Simulation summary

1. Al2Mg2CaSe6 [P1]: r2SCAN lattice parameter a 7.436 Å, lattice constant b 7.457 Å, c 7.654 Å, density ρ 3.309 g/cm3, mean nearest-neighbour distance 2.446 Å
2. B11 CuTi, +2.4% isotropic strain within the (100) plane: r2SCAN c 6.003 Å, density ρ 6.436 g/cm3, mean nearest-neighbour distance 2.593 Å, shortest bond length from Cu to its first coordination sphere 2.545 Å, longest center-to-vertex distance in the Cu coordination polyhedron 2.774 Å, out-of-plane strain normal to (100) -2.795 % [observed: unstrained CuTi (B11, P4/nmm): a = 3.12, c = 5.92 Å; unstrained CuTi (amorphous): density = 6.25 g/cm³]
3. ZnCd3Se4 [Amm2]: r2SCANh volume 27 Å³ per atom
4. HfMoN2 [Pnnm]: PBEsol (remark: without LO-TO splitting) highest-frequency Γ mode without LO–TO splitting 609 1/cm
5. CuRuNbW [P2/m]: optB88-vdW (remark: doubtful: it includes the strain energy of another functional's geometry) E_f 0.1 eV atom⁻¹
6. dimanganese phosphide (Mn2P) [P4/nmm]: HSE06 (remark: not the ground state) calculated VBM–CBM gap 0.0 eV [observed: Mn2P (P-62m): band gap = 0 eV (a metal, no gap)]
7. AlGaN2 [P3m1]: LDA (remark: doubtful: it includes the strain energy of another functional's geometry) ΔE (vs. P-4m2 phase) -7.50 meV atom⁻¹
8. ScLaSbTe [R3m], at the lattice parameters of LaYSbTe: HSE06 DOS within ~0.2 eV of E_F 0.421 states/eV per atom, average Fermi velocity 5.965 10⁵ m/s
9. NiAl5 [P-3m1]: LDA volume 15 Å³ per atom
10. CuAuSb2 [Amm2]: r2SCAN+SOC DOS within ~0.2 eV of E_F 0.312 states/eV per atom, average Fermi velocity 7.705 10⁵ m/s
11. HgCd3Te4 [R3m], +2.25% strain along [1-100], no Poisson relaxation: HSE06 calculated VBM–CBM gap 0.8 eV [observed: Cd0.75Hg0.25Te (alloy, F-43m): optical gap = 1.15 eV (film, electrodeposited as x = 0.72, annealed at 300 C with Hg loss, optical absorption)]
12. ZnTi2 [P63/mmc]: HSE06 (remark: doubtful: a missing or small moment may come from starting with too little spin, or none) DOS within ~0.2 eV of E_F 1.120 states/eV per atom, Hill shear modulus 47.81 GPa, modulus of elasticity (Hill average) 126.7 GPa, C11 184.1 GPa, C12 132.9 GPa, C13 55.40 GPa
13. TiRu6P4 [P-6m2]: HSE06 (remark: doubtful: it includes the strain energy of another functional's geometry) E_f -0.8 eV atom⁻¹
14. BiGaCdTe [R3m]: r2SCAN (remark: metallic, and in good metals electrons carry most of the heat; the lattice part leaves out scattering by electrons, so may be too high) lowest ω_opt(Γ) (< 0 if imaginary) 30.10 1/cm, isotropic average of the lattice thermal conductivity tensor at 300 K 6.698 W m⁻¹ K⁻¹, κ_L perpendicular to c at 300 K 6.832 W m⁻¹ K⁻¹, lattice contribution to the c-axis thermal conductivity at 300 K 6.430 W m⁻¹ K⁻¹, average lattice thermal conductivity of the isotopically pure crystal at 300 K 6.800 W m⁻¹ K⁻¹
15. Mn2YSi2 [I4/mmm]: PET-OMat-S (machine-learned potential) volume 16 Å³ per atom
16. Ti2Ta2CN3 [P3m1]: r2SCAN volume 11 Å³ per atom